{"compound": "GaP", "system": "isolated sheet", "method": "RPBE", "theoretical band gap [eV]": 1.25}
{"compound": "TiAg", "space_group": "P-6m2", "system": "at 7.5 GPa", "method": "MS2", "theoretical band gap [eV]": 0.00}
{"compound": "PdCo4Mn5", "space_group": "P4/mmm", "method": "PBE", "theoretical band gap [eV]": 0.00}
{"compound": "WReS2Se2", "space_group": "P3m1", "system": "3 GPa", "method": "SCAN", "theoretical band gap [eV]": 0.00}
{"compound": "HgCd4Te5", "space_group": "I-4", "system": "under biaxial strain of -1% in the (001) plane", "observed": "unstrained HgCd4Te5 (alloy, F-43m): band gap 1.05 eV (300 K, optical transmission)", "method": "PBEsol", "theoretical band gap [eV]": 0.34}
{"compound": "GeSiO4", "space_group": "C2", "system": "at 12 GPa", "method": "SCAN", "theoretical band gap [eV]": 4.83}
{"compound": "W3S5Se", "space_group": "Cm", "system": "under biaxial strain of +2% in the (001) plane", "method": "LDA", "theoretical band gap [eV]": 0.75}
{"compound": "SnHfO4", "space_group": "Pmma", "system": "(100) biaxial strain, ε∥ = -4.5%, ε⊥ = 0", "method": "PBEsol", "theoretical band gap [eV]": 3.42}
{"compound": "Bi2MnTe4", "system": "isolated sheet, both in-plane lattice constants changed by -0.8%", "method": "HSE06", "remark": "doubtful: the step to a band edge, which was taken from another method's bands, may not hold here", "theoretical band gap [eV]": 1.44}
{"compound": "SnS2", "space_group": "I-42d", "observed": "SnS2 (P-3m1): band gap 2.2 eV (n-type)", "method": "PBE0@PBE", "theoretical band gap [eV]": 3.46}
{"compound": "HfZr2NbO8", "space_group": "R-3m", "system": "at 2.5 GPa", "method": "PBEsol", "theoretical band gap [eV]": 0.00}
{"compound": "Al2GaScN4", "space_group": "P3m1", "method": "HSE03", "theoretical band gap [eV]": 3.99}